DFT results

We ran r²SCAN+rVV10 on Zn2BeTe3 (Cmc2_1, no. 36) and found that its net magnetic moment is 0.00 μB per atom.
When the (10-11) surface plane of Sr2Bi2ZnTi3O12 (R3, no. 146) is calculated with r2SCAN meta-GGA, the surface energy is 0.92 J/m².
When Li2Cd3GeTe3Se2S (Cm, no. 8) is calculated with r²SCAN+rVV10, the net magnetic moment is 0.00 μB per atom.
When 1T-rhodium ditelluride is calculated with r2SCAN meta-GGA, the volume is 24.7 Å³ per atom. Measurements on RhTe2 (Pa-3) find a volume of 22.27 Å³/atom (diffraction).
When the (11-20) surface of LiGa3SnP4 (P3m1) is calculated with r²SCAN+rVV10, the surface energy is 1.06 J/m².
We ran r2SCAN meta-GGA on LiAgIn2Se4 (I-4) and found that its net magnetic moment is 0.00 μB per atom.
When the (12-32) surface of CoAlSi6 (R-3) (no spin) is calculated with r2SCAN meta-GGA, the work function is 4.61 eV.
We ran r2SCAN meta-GGA on La3BiO3 (C2/c, no. 15) (temperature: 300) and found that its share of the heat-carrying phonons' scattering that is by four-phonon collisions at 300 K by the Boltzmann equation in r2SCAN is 4.5 % and its free path beyond which half of the heat is carried at 300 K by the Boltzmann equation in r2SCAN is 54.2 nm.
When antimony chloride oxide (R-3, no. 148) (gap: HSE06, wavelength: 193, period: 100, width: 30, height: 150) is calculated with Meep, on r²SCAN with the gap of HSE06, the wire-grid extinction ratio at 193 nm is 35.5 dB and the wire-grid transmittance at 193 nm is 27 %.
When the (10-11) surface of Zr3S2 (P63/mmc) is calculated with r2SCAN meta-GGA, the work function is 3.90 eV.
When In2P12N21 (C2/m) is calculated with r2SCAN meta-GGA, the bulk modulus is 81 GPa.
We ran r2SCAN meta-GGA on CaYAl6 (P4/mmm, no. 123) (spin-orbit: if heavy) and found that its resistivity at 300 K of a square wire 8 nm wide in r2SCAN, with any correction for spin-orbit coupling is 29.9 μΩ cm.
We ran Boltzmann equation in PET-MAD, on a structure that the potential relaxed and DFT didn't on Cu2MoO4 (C2/c) (temperature: 300) and found that its share of the lattice thermal conductivity that is tunnelling between modes at 300 K by the Boltzmann equation in a learned potential is 10.44 %, its share of the heat-carrying phonons' scattering that is by four-phonon collisions at 300 K by the Boltzmann equation in a learned potential is 21.9 %, its free path beyond which half of the heat is carried at 300 K by the Boltzmann equation in a learned potential is 8.1 nm, its lattice thermal conductivity along a at 300 K by the Boltzmann equation in a learned potential is 5.29 W/(m K), its lattice thermal conductivity along b at 300 K by the Boltzmann equation in a learned potential is 1.15 W/(m K) and its lattice thermal conductivity along c at 300 K by the Boltzmann equation in a learned potential is 1.72 W/(m K).
We ran DFT (PBEsol) on Nb4As3Se (P-6m2, no. 187) and found that its bulk modulus is 173 GPa.
When tellurium disulfide (R-3m, no. 166) is calculated with HSE06+D3, the volume is 23.5 Å³ per atom.
When NbVO5 (P4, no. 75) is calculated with r²SCAN+rVV10, the volume is 12.9 Å³ per atom.
When alpha-mercury(I) molybdate is calculated with r2SCAN meta-GGA, the density is 8.09 g/cm³, the energy above competing phases is -27 meV/atom and the cohesive energy is 3.94 eV/atom.
We ran r2SCAN meta-GGA on the (01-18) surface plane of Ge2TeI2 (R-3m, no. 166) and found that its surface energy is 0.08 J/m².
We ran r2SCAN meta-GGA on the (110) surface plane of Dy2Ni2PbSb (P-4m2, no. 115) (without spin polarization) and found that its work function is 3.88 eV.
We ran r2SCAN meta-GGA on Sr4Ag2HgCd3V6O24 (C2/c) and found that its lattice thermal conductivity along a at 300 K by the Boltzmann equation in r2SCAN is 0.91 W/(m K), its lattice thermal conductivity along b at 300 K by the Boltzmann equation in r2SCAN is 1.05 W/(m K), its lattice thermal conductivity along c at 300 K by the Boltzmann equation in r2SCAN is 1.10 W/(m K), its free path beyond which half of the heat is carried at 300 K by the Boltzmann equation in r2SCAN is 2.5 nm, its mean lattice thermal conductivity with one isotope of each element at 300 K by the Boltzmann equation in r2SCAN is 1.02 W/(m K) and its share of the heat-carrying phonons' scattering that is by four-phonon collisions at 300 K by the Boltzmann equation in r2SCAN is 19.0 %.
We ran r2SCAN meta-GGA on orthorhombic dicalcium stannide and found that its electronic permittivity by r2SCAN is 14.18.
When AuGaTe2 (I-42d, no. 122) is calculated with r2SCAN meta-GGA (remark: without spin-orbit coupling), the calculated band gap is 0.00 eV.
We ran r2SCAN meta-GGA on the (123) surface of ZnGa2SnP4 (I-4) (remark: may be polar) and found that its surface energy is 1.03 J/m².
We ran r²SCAN+rVV10, averaged at 300 K on thiogallate-type cadmium aluminum sulfide and found that its mean hole mass is 2.79 mₑ.